DFT results

crystal & space group & system & theory & remark & volume [Å³/atom] & lab value \\
\hline
CaSrSTe & R3m & - & DFT (PBEsol) & - & 29 & - \\
ZrTa2Mo2C5 & C2/m & - & r2SCAN meta-GGA & - & 11 & - \\
CaSiF6 & R-3 & +1% uniaxial strain along [0001] & SevenNet-l3i5+D3(BJ) (machine-learned potential) & - & 13 & - \\
Zn4SSe3 & Pc & - & HSE06 hybrid DFT & - & 22 & - \\
WTiIr2O8 & Cmm2 & - & DFT (PBEsol) & - & 11 & - \\
C4H6N4O3S2 & P-1 & at 4 GPa & r²SCAN+D3(BJ) & - & 9 & C4H6N4O3S2 (P-1) at ambient pressure: volume 10.81 Å³/atom (100 K, diffraction) \\
Ni3Al4 & R-3m & - & DFT (PBEsol) & - & 14 & - \\
C10H15N3O8 & P1 & - & rVV10 & - & 9 & volume 8.78 Å³/atom (291 K, diffraction) \\
C34H44 & P-1 & - & HSE06+D3 & - & 8 & volume 8.63 Å³/atom (223 K, diffraction) \\
C4H10N2O4 & P2_12_12_1 & at 8 GPa & r²SCAN+rVV10 & - & 6 & C4H10N2O4 (P212121) at ambient pressure: volume 8.11 Å³/atom (diffraction) \\
RhCo3Ni2Al6 & I4/mmm & - & HSE06 hybrid DFT & doubtful & 12 & - \\
Ru2CoAgAl6 & Amm2 & at 20 GPa & HSE06 hybrid DFT & - & 12 & - \\
InAlPAs & Pmm2 & -1.5% uniaxial strain along [001] & PET-OMat-S (machine-learned potential) & - & 25 & - \\
MgTa2O6 & P4_2/mnm & +3% uniaxial strain along [110] & HSE06 hybrid DFT & - & 12 & unstrained MgTa2O6 (P42/mnm): volume 11.38 Å³/atom (diffraction) \\
MnCu5 & Cmmm & - & DFT (PBEsol) & - & 12 & - \\
W2Ru3Ni & Cm & -1.2% biaxial strain in the (100) plane & PET-MAD-S 1.6 (machine-learned potential) & - & 14 & - \\
Rb2LiAsF6 & Fm-3m & -2.4% uniaxial strain along [001] & r2SCAN meta-GGA & - & 15 & - \\
γ-GaSe & R3m & - & r²SCAN+D3(BJ) & - & 25 & GaSe (P63/mmc): volume 24.13 Å³/atom (diffraction) \\
Pb2ZnS2Se & Cmc2_1 & - & r2SCAN meta-GGA & - & 29 & - \\
FePt2Pd & Pmmm & - & HISS & - & 15 & - \\
MgCa & Pm-3m & - & DFT-LDA & - & 29 & - \\
Ba2TiNbO6 & P4/mmm & - & DFT (PBEsol) & - & 13 & - \\
Mn6NiBi2 & P-62m & -1% biaxial strain in the (10-10) plane & MACE-MPA-0 (machine-learned potential) & - & 17 & - \\
C7H9N & Fdd2 & at 2 GPa & r²SCAN+D3(BJ) & - & 8 & C7H9N (Fdd2) at ambient pressure: volume 9.48 Å³/atom (120 K, diffraction) \\
LaNi & Cmcm & +1% biaxial strain in the (001) plane & DFT (PBEsol) & - & 22 & - \\
CO2 & Pbcn & - & r²SCAN+D3(BJ) & doubtful: two programs disagree under rVV10 & 14 & CO2 (Pa-3): volume 14.82 Å³/atom (150 K, diffraction) \\
NbIrSi & F-43m & - & PET-OMat-S (machine-learned potential) & - & 18 & NbIrSi (Pnma): volume 14.76 Å³/atom (diffraction) \\
Pb2Mg6Se4Te3S & Fmm2 & -2% biaxial strain in the (001) plane & r2SCAN meta-GGA & - & 31 & - \\
CrTe2F & R-3m & - & DFT (PBEsol) & - & 25 & - \\
TiSi2-type TiGe2 & - & +3% uniaxial strain along [100] & SevenNet-0 (machine-learned potential) & - & 16 & unstrained TiGe2 (Fddd): volume 15.97 Å³/atom (diffraction) \\
Sr2GeO2Te2 & C2/m & at 6 GPa & DFT (PBEsol) & - & 21 & - \\
V3Pt5 & Cmmm & - & SevenNet-0 (machine-learned potential) & - & 15 & - \\